First-principles data

Compound	Symmetry	Method	Bulk modulus K [GPa]	measured
PbP	Fm-3m	DFT-r2SCAN	66	-
Hf6Ga2O	Fm-3m	DFT-r2SCAN	136	-
Mg2IrSn	P42/mnm	r2SCAN+rVV10	88	-
Zn2Pt3O8	C2/m	DFT-r2SCAN	147	-
Li8Sb	P-3m1	DFT-r2SCAN	20	-
Ga4GeSe4	I-4	r2SCAN+rVV10	45	-
CuBS2	Pca21	DFT-r2SCAN	122	-
GaSbO4	I41md	DFT-r2SCAN	214	-
CoNi4Si10	I4/m	DFT-r2SCAN	173	-
V3SiN	Cmcm	DFT-r2SCAN	237	-
As2S3	R3c	r2SCAN+rVV10	18	As2S3 (monoclinic alpha (orpiment), P21/c): bulk modulus 13.3 GPa (300 K, high-pressure powder XRD)
SrV2O5	Pmmn	r2SCAN+U	71	-
RbAgIn2Te4	C2/c	DFT-r2SCAN	23	-
Hg2SiP2S	I-4m2	DFT-r2SCAN	72	-
TmCuTe2	P3m1	r2SCAN+rVV10	59	-
ZrTa2C2	Immm	DFT-r2SCAN	218	-
Li3Ti4O8	P-4m2	DFT-r2SCAN	169	-
CsKMgBr2Cl2	Pmc21	DFT-r2SCAN	21	-
Ba2BiAlO6	Fm-3m	DFT-r2SCAN	146	-
LiMgCuGa	F-43m	DFT-r2SCAN	57	-
NaTi2BrCl8	P21	r2SCAN+U+rVV10	16	-
MgRhGe	P4/nmm	DFT-r2SCAN	107	-
Mg2PN3	Cmc21	DFT-r2SCAN	162	-
CsSrH3	Pm-3m	DFT-r2SCAN	21	-